Calculated properties

| crystal | symmetry | theory | volume per atom [Å³ per atom] | experiment |
|---|---|---|---|---|
| DyNiSb | F-43m, cubic | DFT-PBEsol | 21 | volume = 20.92 Å³/atom (diffraction) |
| CoAgAl2 | P4/mmm | DFT-PBEsol | 14 | - |
| B31 nickel monosilicide | - | DFT-PBEsol | 12 | volume = 12.09 Å³/atom (diffraction) |
| Ti6BSi2 | P-62m, hexagonal | DFT-PBEsol | 14 | volume = 14.86 Å³/atom (diffraction) |
| WAs | P63mc, hexagonal | DFT-PBE | 18 | - |
| GaInAsSb | R3m, rhombohedral | PET-OMat-S (machine-learned potential) | 30 | - |
| Ga3As2Sb | C2, monoclinic | DFT-PBEsol | 25 | - |
| WMoSTe3 | C2/m, monoclinic | DFT (LDA) | 22 | - |
| Na2TaNbO6 | P4/mmm | DFT-PBEsol | 12 | - |
| Cd3AgZn4 | Im-3m, cubic | DFT-PBEsol | 17 | - |
| PtCuAl4 | P4/mmm, tetragonal | DFT-PBE | 17 | - |
| rock-salt aluminum nitride | - | DFT-r2SCAN | 8 | AlN (P63mc): volume = 10.43 Å³/atom (diffraction) |
| Ga3AsSbP | Cm, monoclinic | DFT-r2SCAN | 24 | - |
| InAlN2 | Pmn21, orthorhombic | DFT-PBE | 13 | - |
| W2Mo2S2Te5Se | Pm, monoclinic | PET-OMAD-S+D3(BJ) (machine-learned potential) | 21 | - |
| Sc4InAlN6 | C2/m, monoclinic | DFT-r2SCAN | 11 | - |
| FeCoB2 | Pmn21, orthorhombic | PET-OMat-S (machine-learned potential) | 8 | - |
| tantalum mononitride | P-62m, hexagonal | DFT (LDA) | 11 | volume = 11.34 Å³/atom (diffraction) |
| cubic BZO | Pm-3m, cubic | MACE-MPA-0+D3(BJ) (machine-learned potential) | 15 | volume = 14.73 Å³/atom (diffraction) |
| Ti3O5 | Cmcm | SevenNet-0 (machine-learned potential) | 12 | volume = 10.77 Å³/atom (diffraction) |
| Ge2Sb2Se2S3 | Cm | DFT (LDA) | 23 | - |
| GaVC2 | R3m | DFT-PBEsol | 12 | - |
| In2Ga4AsN5 | Cm, monoclinic | PET-OMat-S (machine-learned potential) | 15 | - |
| ScGa3In2N6 | Pm, monoclinic | DFT-PBEsol | 11 | - |